WMoS2Se2 [P-6m2, #187], +1% [1-100] uniaxial strain | PBE+D3(BJ) (remark: without LO-TO splitting) | highest zone-center phonon: 422 cm-1
3C-SiC [F-43m], -3% biaxial strain in the (001) plane, other dimensions held | PBE+D3 (remark: without LO-TO splitting) | highest zone-center phonon: 845 cm-1 [observed: unstrained SiC (3C (zinc blende), F-43m): highest zone-centre phonon 797.5 cm⁻¹ (292 K, FTIR reflectance)]
MgCdZn2Te4 [Cm, #8] | SevenNet-0 (machine-learned potential) (remark: without LO-TO splitting) | highest zone-center phonon: 255 cm-1
SiGe7 [P-43m, #215] | PBEsol (remark: without LO-TO splitting) | highest zone-center phonon: 379 cm-1
CsCl-type NbRu | PET-MAD-S 1.6 (machine-learned potential) (remark: without LO-TO splitting) | highest zone-center phonon: 177 cm-1
KScCo2O6 [P4/mmm, #123] | MACE-MPA-0 (machine-learned potential) (remark: without LO-TO splitting) | highest zone-center phonon: 614 cm-1
CoAg [P-6m2, #187] | PBE (remark: without LO-TO splitting) | highest zone-center phonon: 206 cm-1
Cs3AgO [P63/mmc, #194] | LDA (remark: without LO-TO splitting) | highest zone-center phonon: 348 cm-1
cubic perovskite lead titanate, at a pressure of 16 GPa | PBE (remark: without LO-TO splitting) | highest zone-center phonon: 547 cm-1 [observed: PbTiO3 (tetragonal, P4mm) at ambient pressure: highest zone-centre phonon 794 cm⁻¹ (single crystal, A1(LO3) mode, Raman)]
RbSrInP2 [P-4m2] | PET-MAD-S 1.6 (machine-learned potential) (remark: without LO-TO splitting) | highest zone-center phonon: 281 cm-1
ScInN2 [R-3m, #166] | PBE (remark: without LO-TO splitting) | highest zone-center phonon: 564 cm-1
NbTaC2 [R3m, #160] | PET-OMAD-S (machine-learned potential) (remark: without LO-TO splitting) | highest zone-center phonon: 654 cm-1
WO3 (tungsten trioxide) [P-421m, #113], +0.5% [110] uniaxial strain | r2SCAN (remark: without LO-TO splitting) | highest zone-center phonon: 1055 cm-1
LiSbO2 [P4mm, #99], +1.6% [110] uniaxial strain | rev-vdW-DF2 (remark: without LO-TO splitting) | highest zone-center phonon: 511 cm-1
Ti3InN [Pm-3m, #221], ε = +2.25% along [110], all other strain components zero | PBEsol (remark: without LO-TO splitting) | highest zone-center phonon: 583 cm-1
cubic sodium tantalate | PBE (remark: without LO-TO splitting) | highest zone-center phonon: 566 cm-1
LaAlPAs [P3m1, #156] | MACE-MPA-0 (machine-learned potential) (remark: without LO-TO splitting) | highest zone-center phonon: 337 cm-1
Ga4PAs2Sb [Amm2, #38] | PBE (remark: without LO-TO splitting) | highest zone-center phonon: 317 cm-1
LuScO3 (lutetium scandate) [I4/mcm, #140], using the BiScO3 cell parameters | PBE (remark: without LO-TO splitting) | highest zone-center phonon: 711 cm-1
NaCl-type barium selenide | r2SCAN (remark: without LO-TO splitting) | highest zone-center phonon: 107 cm-1 [observed: highest zone-centre phonon 100 cm⁻¹ (infrared reflection TO mode)]
BaCa2Bi2 [Cmc21, #36] | MACE-MPA-0 (machine-learned potential) (remark: without LO-TO splitting) | highest zone-center phonon: 186 cm-1
AlB2-type yttrium diboride [P6/mmm, #191], (0001)-plane biaxial strain: +0.8% | PBE (remark: without LO-TO splitting) | highest zone-center phonon: 592 cm-1
sinoite (disilicon dinitride oxide), +2.4% biaxial strain in (010), no Poisson relaxation | PBEsol (remark: without LO-TO splitting) | highest zone-center phonon: 1009 cm-1
GaBAs2 [P-4m2, #115] | PET-OMAD-S+D3(BJ) (machine-learned potential) (remark: without LO-TO splitting) | highest zone-center phonon: 613 cm-1